Calculated properties

orthorhombic AgAuCu₄I₄Br₄ (#44)
functional: DFT-r2SCAN
DOS near E_F (about ±0.4 eV): 0.802 states/eV per atom
energy of mixing ΔE_mix (reference states: AgCu₂I₂Br₂ and AuCu₂I₂Br₂, both in space group Cmm2): -0.004 meV atom⁻¹

RhAl2 (P-62m)
functional: DFT-PBEsol
V/N: 14 Å³ per atom

monoclinic ordered Ba₂.₅Sr₀.₅S₂O (#12)
functional: SevenNet-0 (machine-learned potential)
V/N: 29 Å³ per atom

vysotskite (PdS) (P42/m), Cr substituting for Pd (site 2 of 3), 1 in 16
functional: r2SCAN+rVV10
total spin moment per cell: 4 Bohr magnetons
maximum atom-resolved spin moment: 3.424 Bohr magnetons

monoclinic NbSi₃C₄ (#6), point defect N_C (site 1 of 8), 1 of 16 replaced
functional: PET-OMat-S (machine-learned potential)
ΔE_sub: -1.8 eV

MoP2 (Cmc21), Au substituting for Mo, 1 in 12
functional: OFR2
remark: doubtful: it includes the strain energy of another functional's geometry
ΔE_sub: 3.8 eV

orthorhombic Ti₂VSi₆ (#21), (001)-oriented surface, 6.5 Å thin film
functional: DFT-r2SCAN
DOS near E_F (about ±0.2 eV): 0.850 states/eV per atom

LaRh2ZnSi (P4/nmm)
functional: DFT-r2SCAN
a: 4.110 Å
lattice constant c: 10.59 Å

monoclinic Ga₃Al₅N₇As (#8), point defect Vac_N⁰ (site 1 of 7), vs. pure elements, 32 atoms/cell
functional: DFT-HSE06
remark: doubtful: it includes the strain energy of another functional's geometry
energy of formation: 5.3 eV

fluorite calcium fluoride, point defect Ru_Ca, 1 of 8 replaced
functional: DFT-r2SCAN
remark: doubtful: the run may have ended in a false, metastable or unconverged electronic or spin state
theoretical HOMO-LUMO gap: 0.000 eV

triclinic SrAu₂SnSeS₃ (#1)
functional: DFT-HSE06
remark: doubtful: it includes the strain energy of another functional's geometry
energy of mixing ΔE_mix (reference states: SrAu₂SnSe₄ and SrAu₂SnS₄, both in space group I222): -0.304 meV atom⁻¹

tetragonal lithium aluminum selenide (LiAlSe₂) (#122), point defect Vac_Se⁰, 32 atoms/cell
functional: ωB97X
theoretical largest energy gap near the Fermi level: 7.812 eV
theoretical HOMO-LUMO gap: 7.812 eV
measured: undoped LiAlSe2 (Pna21): band gap = 3.6 eV (powder, optical band gap)

monoclinic ordered Sn₀.₅Si₁.₅GeC (#6), point defect Vac_Si⁰ (site 3 of 6), 32 atoms/cell
functional: DFT-PBEsol
DOS near E_F (about ±0.4 eV): 0.197 states/eV per atom

TiCo (Cmcm)
functional: r2SCAN+rVV10
V/N: 13 Å³ per atom

orthorhombic HfZr₂PtAu₂Al₃ (#38), point defect Ag_Au, 12.5% Ag substitution
functional: DFT-r2SCAN
DOS near E_F (about ±0.4 eV): 0.377 states/eV per atom

tetragonal RhCu₂Al₃ (#123)
functional: TM
theoretical E_g: 0.0 eV

orthorhombic Rb₂TiSb₂ (#72)
functional: DFT-r2SCAN
E_f: -0.6 eV atom⁻¹

layered hexagonal MgMoN₂, point defect Fe_Mo, 1 of 8 replaced
functional: r2SCAN+SOC
remark: doubtful: the moment doesn't fit the electron count, so bands are partly filled on this k-mesh
theoretical HOMO-LUMO gap: 0.000 eV

orthorhombic copper germanium selenide (Cu₂GeSe₃) (#36)
functional: DFT-HSE06
E_f: -0.3 eV atom⁻¹
measured: Cu2GeSe3 (Cc): formation enthalpy = -170 kJ/mol, or -0.3 eV per atom (at 298 K, by electromotive force measurements)

tetragonal InSb₂O₄Br (#123), point defect Vac_Br⁰, 32 atoms/cell
functional: DFT-PBEsol
remark: doubtful
total spin moment per cell: 0.089 Bohr magnetons
maximum atom-resolved spin moment: 0.002 Bohr magnetons

ScPdAg (I4mm)
functional: DFT (LDA)
DOS near E_F (about ±0.4 eV): 0.545 states/eV per atom

monoclinic hafnium trisulfide (HfS₃) (#11), point defect Cu_S (site 1 of 3), 1 of 24 replaced
functional: vdW-DF3-opt1
remark: doubtful: it includes the strain energy of another functional's geometry
ΔE_sub: 1.0 eV

ScAlN2 (Pm), neutral Al vacancy (site 3 of 4), 32-atom cell
functional: DD-r2SCANH
remark: doubtful: the cell, or its vacuum, may be too small for this result
theoretical largest energy gap near the Fermi level: 2.244 eV
theoretical HOMO-LUMO gap: 2.244 eV
total spin moment per cell: 1 Bohr magnetons
maximum atom-resolved spin moment: 0.267 Bohr magnetons

tetragonal Mg₂ScSn (#123), point defect Sb_Sn, 1 of 8 replaced
functional: DFT-r2SCAN
DOS near E_F (about ±0.4 eV): 0.386 states/eV per atom